MACE-MPA-0 (machine-learned potential) predicts that spinel Al₂CdO₄ (uniaxial [001] strain of +1.6%, laterally clamped) has a ΔE vs. the undeformed cell of 1.753 meV atom⁻¹ and a longitudinal stress in uniaxial tension (+) or compression (−) of 3.236 GPa.
DFT (LDA) predicts that PtCo₃Rh [#160] ((0001) in-plane biaxial strain of +0.8%) has a total magnetic moment per atom of 1.10 μB per atom.
DFT-PBEsol predicts that pyrite-type RuS₂ ((001) in-plane biaxial strain of -0.75%) has a ΔE vs. the undeformed cell of 2.627 meV atom⁻¹ and a mean in-plane stress σ∥ (positive = tensile) of -3.869 GPa.
PET-MAD-S 1.6 (machine-learned potential) predicts that Sc₄AsN₃ [#8] has a Voigt–Reuss–Hill shear modulus of 25.62 GPa, a polycrystalline Young's modulus (Hill) of 69.52 GPa, a Hill-averaged Poisson ratio of 0.357, a longitudinal sound velocity vl (polycrystalline) of 5.655 km/s, a transverse elastic wave velocity in the polycrystal of 2.669 km/s and a Debye temperature ΘD from the average sound velocity of 346.9 K.
DFT-PBE gives MnCrO₃ [#146] a total magnetic moment per atom of 0.20 μB per atom.
DFT-PBEsol gives ordered ZnS₀.₅Se₀.₅ [#160] (3 GPa) a hole eff. mass (directional harmonic avg.) of 0.285 m_e.
PET-OMat-S (machine-learned potential) predicts that ordered Ta₀.₅Nb₀.₅C [#187] has a volume per atom of 11.6 Å3/atom.
mBJ gives Hf₂FeKO₆ [#38] a calculated energy gap of 2.05 eV.
PET-OMat-S (machine-learned potential) predicts that Co₄Mn₃ [#166] has a volume per atom of 10.3 Å3/atom.
DFT (LDA) gives ZrCrO₃ [#62] (remark: not the ground state) a total magnetic moment per atom of 0.80 μB per atom.
DFT-PBEsol gives HfN [P63/mmc] (+2.4% uniaxial strain along [0001]) a near-Fermi-level density of states (DOS, window half-width ≈ 0.2 eV) of 0.282 states/eV per atom, a ΔE vs. the undeformed cell of 10.17 meV atom⁻¹ and a longitudinal stress in uniaxial tension (+) or compression (−) of 11.74 GPa.
DFT-PBE gives MoNbO₅ [#38] (remark: doubtful) a total magnetic moment per atom of 0.09 μB per atom.
HSE06@PBE gives BiNaS₂ [#166] ((0001) in-plane biaxial strain of +1.6%, no out-of-plane cell relaxation) a calculated minimum direct energy gap of 2.220 eV. When BiNaS2 (alloy, Fm-3m) is measured, the band gap is 1.4 eV (nanostructure, optical absorption).
EAM (force field) gives WTi [#65] ((001) in-plane biaxial strain of +1%) a lowest optical phonon frequency at Γ (imaginary shown as negative) of 98.11 cm-1.
DFT-PBE gives Y2ScInN4 [Pmmm] (+2.25% shear strain between [100] and [010]) a lowest optical phonon frequency at Γ (imaginary shown as negative) of 43.53 cm-1.
DFT-PBEsol gives spinel Y2CdS4 [Fd-3m] (-0.5% biaxial strain in the (001) plane) a volume per atom of 24.5 Å3/atom.